Computed values

DFT (PBE) predicts that a neutral Cu vacancy in CuS2 (Pa-3) (24-atom cell) has a mean outward shift of the defect site's first shell of neighbours of 0.087 Å and a largest shift of a host atom of 0.105 Å.

r2SCAN meta-GGA predicts that NbMoAl10 (#149) has a lattice constant a of 4.909 Å and a lattice constant c of 8.919 Å.

DFT (PBE) gives 1T-platinum diselenide (#164) ((0001) biaxial strain, ε_∥ = -1.5%) a density of states within about 0.4 eV of the Fermi level of 0.248 states/eV per atom.

r2SCAN meta-GGA predicts that Hf_V in sodium orthovanadate (#121) (+2.4% biaxial strain in the (001) plane, 1/4 doping) has a net spin moment of the cell of 1 μB and a largest spin moment on one atom of 0.210 μB.

rSCAN predicts that Cd_Zn in ZnIn2 (#140) (doped with 25% cadmium) has a density of states within about 0.4 eV of the Fermi level of 0.372 states/eV per atom.

DFT (PBEsol) gives CsK3Ag4O4 (Imm2) a calculated band gap of 1.49 eV.

DFT (PBE) gives the (001) surface of Si (C2/m) (14.1 Å film, hydrogen-capped) an ionization energy of 4.68 eV.

DFT (PBE) gives ordered Hf0.5Ti0.5Si2(110) surface (#22) (t_film = 6.3 Å) (remark: doubtful: it includes the strain energy of another functional's geometry) a surface energy of 2.15 J/m².

GFN1-xTB (tight binding) predicts that Al2AsP (P4/mmm) has an elastic Debye temperature of 413.6 K.

rev-vdW-DF2 predicts that rocksalt lanthanum monoselenide (#225) has a density of states within about 0.2 eV of the Fermi level of 0.652 states/eV per atom and a mean Fermi velocity of 6.314 10⁵ m/s.

DFT (PBE) predicts that a neutral Ge vacancy (site 1 of 3) in SnSi4Ge5 (I-4m2) (30-atom cell, from the pure elements) has a formation energy of 1.14 eV.

DFT (PBEsol) gives SnIn (#12) a formation energy of 0.00 eV per atom.

WC predicts that a (001) film of FeCo2 (about 8 Å thick ({0001} on the underlying hexagonal axes)) has a density of states within about 0.2 eV of the Fermi level of 1.048 states/eV per atom, a spin polarisation near the Fermi level of -54.89 % and a largest spin moment on one atom of 2.692 μB.

DFT (PBEsol) gives ZnIn2Te2Se2 (#42) a hole mass (harmonic mean over directions) of 0.144 m_e and an energy of mixing from ZnIn2Se4 and ZnIn2Te4 in the I-42m structure of 10.82 meV/atom.

DFT (PBEsol) predicts that BaAuAs (#194) has a lattice constant a of 4.541 Å and a lattice constant c of 9.023 Å. When it is measured, a = 4.535, c = 9.027 Å (diffraction).

DFT (PBE) gives TaMo(010) surface (#65) (t_film = 7.0 Å) a surface energy of 2.64 J/m².

PBE+D3(BJ) predicts that the (010) surface of MgGeP2 (Pna21) (16.3 Å film) has a calculated band gap of 1.40 eV. Experiment gives bulk MgGeP2 (sphalerite, F-43m) a band gap of 2.0 eV.

DFT (PBEsol) gives HfTiNbN3(010) surface (#44) (t_film = 8.7 Å) a work function of 2.71 eV.

r2SCAN+rVV10 gives a neutral C vacancy (next to 3 Nb and 3 Zr) in Zr3NbC4 (R-3m) (32-atom cell, from the pure elements) (remark: doubtful: it includes the strain energy of another functional's geometry) a formation energy of 1.33 eV.

MACE-MPA-0+D3(BJ) (machine-learned potential) gives a vanadium atom occupying a molybdenum lattice site (site 4 of 4) in ordered MoS1.25Te0.75 (#156) (site fraction 1/16) a substitution energy of -0.07 eV.

PET-OMat-S (machine-learned potential) gives Mn2Fe2Pt5Ni7 (#3) a formation energy of -0.21 eV per atom.

DFT (PBEsol) gives AgCu3O2(110) surface (#64) (t_film = 8.8 Å) (remark: doubtful: the cells may differ in a second way, such as a distortion that only some of them made, so their differences needn't come from the stated change) a mean distance to the nearest neighbour of 1.900 Å, a distance between the film's outermost nuclei of 7.036 Å and a shortest distance between two atoms of 1.752 Å.

DFT (PBEsol) gives In3AsSb2 (#156) a lattice constant a of 4.512 Å and a lattice constant c of 11.06 Å.

DFT (PBEsol) predicts that ordered Ge0.5Si0.5O2(001) surface (#14) (t_film = 7.0 Å) has an ionization energy of 7.18 eV.

DFT (PBE) predicts that ordered GaAs0.6Sb0.4 (#5) has a volume of 26.1 Å³ per atom.

r2SCAN meta-GGA predicts that S_N (next to 3 Si) in ordered Ge1.5Si1.5N4 (#174) (site fraction 1/16) has a calculated widest gap near the Fermi level of 2.905 eV and a calculated gap between filled and empty levels of 0.000 eV.

r2SCAN+rVV10 gives wurtzite aluminum phosphide(10-10) surface (#186) (t_film = 10.0 Å) an ionization energy of 5.93 eV.

DFT (PBE) gives VInB2O6 (#148) a largest spin moment on one atom of 1.843 μB.

r2SCAN meta-GGA predicts that Ni_Pt^{0} in Fe6PtNi (#123) (simulation box of 32 atoms) has a density of states within about 0.4 eV of the Fermi level of 0.682 states/eV per atom, a spin polarisation near the Fermi level of -62.19 %, a net spin moment of the cell of 72.99 μB and a largest spin moment on one atom of 2.977 μB.

DFT (PBE) predicts that Ga_Co in CoNi3O4 (#65) (site fraction 1/4) has a lattice constant a of 6.016 Å, a lattice constant b of 8.511 Å, a lattice constant c of 2.985 Å, a mean distance from the doped site to its 6 nearest neighbours of 2.026 Å and a change in volume per atom of 0.608 %.

DFT (PBEsol) predicts that BeGeAs2(11-20) surface (#156) (t_film = 7.6 Å) has an ionization energy of 5.24 eV.

DFT-LDA predicts that ordered PdGe0.5Si0.5(100) surface (#31) (t_film = 3.5 Å) (remark: doubtful: it includes the strain energy of another functional's geometry) has a surface energy of 1.33 J/m².